Computed values

With r2SCAN+U+rVV10, we obtain for α-MnO(OH) a theoretical electronic band gap of 1.67 eV. With r²SCAN, we obtain for the barium iron rhenium oxide Ba2FeReO6 in P6_3mc, no. 186 a theoretical electronic band gap of 0.00 eV. Calculations on the erbium sulfide ErS2 in P2_1/c, no. 14 with HSE06 (remark: 4f levels left out) yield a theoretical electronic band gap of 1.01 eV. With r2SCAN+U, we obtain for the magnesium vanadium oxide Mg2VO3 in C2/m, no. 12 a theoretical electronic band gap of 2.36 eV. With r²SCAN, we obtain for the sodium lithium tantalum oxide NaLiTa2O6 in P-31m, no. 162 a theoretical electronic band gap of 4.60 eV. With GGA-PBE, we obtain for the lead hafnium oxide PbHfO3 in Ima2, no. 46 a theoretical electronic band gap of 2.86 eV. Experimentally, PbHfO3 (perovskite, Pbam) has a band gap of 3.4 eV (optical measurement). With r²SCAN, we obtain for the actinium copper sulfide AcCuS2 in Cmc2_1, no. 36 a theoretical electronic band gap of 0.42 eV. With DD-r2SCANH with spin-orbit coupling, we obtain for the copper cadmium hafnium telluride Cu2CdHfTe4 in P-42m, no. 111 a theoretical electronic band gap of 2.46 eV. Calculations on CaAl2SiO6 in Cc, no. 9 with DD-r2SCANH yield a theoretical electronic band gap of 8.63 eV. Calculations on K2W3Mo3Se6 in Pm with r²SCAN yield a theoretical electronic band gap of 0.07 eV. With HSE06, we obtain for the sodium silver gallium oxide NaAg4GaO4 in C222_1, no. 20 a theoretical electronic band gap of 1.62 eV. Calculations on ReAlSi in Fdd2 with HSE06 yield a theoretical electronic band gap of 0.93 eV. Calculations on the rubidium sodium indium telluride RbNaIn2Te4 in I-4, no. 82 with r2SCAN+rVV10 yield a theoretical electronic band gap of 1.27 eV. With HSE06, we obtain for the cesium rubidium selenide CsRbSe in P4_1, no. 76 a theoretical electronic band gap of 2.22 eV. Calculations on the Cs-K-Pt compound CsKPt in Pnma, no. 62 with r²SCAN yield a theoretical electronic band gap of 1.75 eV. Calculations on LaMoSbO6 in P-421m with HSE06 yield a theoretical electronic band gap of 4.06 eV.